First-principles data

Q: What does r2SCAN give for In<sub>3</sub>P<sub>2</sub>As (P3m1)?
A: The cell parameter a is 4.223 Å and the c is 10.35 Å.

Q: What does PBEsol give for a Hg dopant on an Ag site (site 1 of 4) in BiAg<sub>2</sub>O<sub>3</sub> (Pc) (1 in 8)?
A: The calculated maximum bandgap in the neighbourhood of the Fermi energy is 0.741 eV and the calculated ε(lowest unoccupied) − ε(highest occupied) is 0.000 eV.
Experiment gives BiAg2O3 (Pnn2) an optical gap of 1.25 eV (roughly, at an unstated temperature, by spectroscopic ellipsometry, on a polycrystal).